Simulation summary

compound & symmetry & case & method & remark & result & expt. \\
\hline
zinc-blende CuO & - & - & DFT (PBE) & - & elastic constant C44 33.67 GPa & - \\
rock-salt NaF & - & under uniaxial strain of -2% in the [110] direction & DFT (PBE) & - & volume 13 Å³ per atom & unstrained NaF (Fm-3m): volume 12.49 Å³/atom (341 K, diffraction) \\
orthorhombic Ga$_9$Zn$_2$MnCa$_2$ & C222 & - & DFT (PBE) & - & magnetic moment 0.2 μB per atom & - \\
cubic TaB & Fm$\bar{3}$m & - & DFT (PBE) & without LO-TO splitting & highest zone-center phonon 583 cm⁻¹ & - \\
tetragonal HgCd$_2$SeTe$_2$ & I$\bar{4}$m2 & - & PBEsol+D3(BJ) & - & volume 31 Å³ per atom & - \\
rhombohedral Zn$_5$S$_3$Se$_2$ & R3m & - & AM05 & doubtful: it includes the strain energy of another functional's geometry & formation energy -0.7 eV per atom & - \\
orthorhombic Hf$_2$YKSe$_6$ & Amm2 & - & PBE0@PBE & - & calculated band gap 1.7 eV & - \\
rhombohedral PtCo$_3$Si$_4$ & R3 & - & GFN1-xTB (tight binding) & without LO-TO splitting & highest zone-center phonon 391 cm⁻¹ & - \\
perovskite MgKF$_3$ & Pm$\bar{3}$m & under uniaxial strain of +3% in the [110] direction & HSE06@PBE & - & calculated smallest direct gap 9.619 eV & - \\
cubic Ni$_{16}$Mn$_6$P$_7$ & Fm$\bar{3}$m & - & DFT (PBE) & - & largest spin moment on one atom 3.540 μB & - \\
monoclinic Co$_3$Pd$_3$FeMn & P2/m & (010)-plane biaxial strain: +4.5%, cell clamped out of plane & DFT (PBEsol) & - & magnetic moment 1.6 μB per atom & - \\
monoclinic Zn$_{10}$SSe$_8$Te & Cm & under biaxial strain of -3% in the (001) plane & DFT (PBEsol) & - & longest distance from Te to its first shell of neighbours 2.583 Å; strain normal to the (001) plane 2.473 % & - \\
tetragonal TlCr$_2$ & I4/mmm & under biaxial strain of +1.5% in the (001) plane & r2SCAN meta-GGA & - & volume 15 Å³ per atom & - \\
trigonal GeC & P3m1 & - & GFN1-xTB (tight binding) & - & volume 12 Å³ per atom & - \\
Ti2Fe4GeC & R-3m & - & DFT (PBE) & doubtful: it includes the strain energy of another functional's geometry & formation energy 0.1 eV per atom & - \\
trigonal Ge$_2$BiAsTe$_5$ & P3m1 & P3m1-type order, 40% pairs of dissimilar atoms & LAK & doubtful: it includes the strain energy of another functional's geometry & energy relative to the P3m1 order with 20% unlike pairs -1.521 meV/atom & - \\